DFT results

formula; symmetry; system; functional; atomic volume [Å³/atom]; measured
SiO₂; P6₂22; under biaxial strain of +1.2% in the (0001) plane; non-SCC DFTB (tight binding); 13; unstrained SiO2 (P6222): volume 13.23 Å³/atom (diffraction)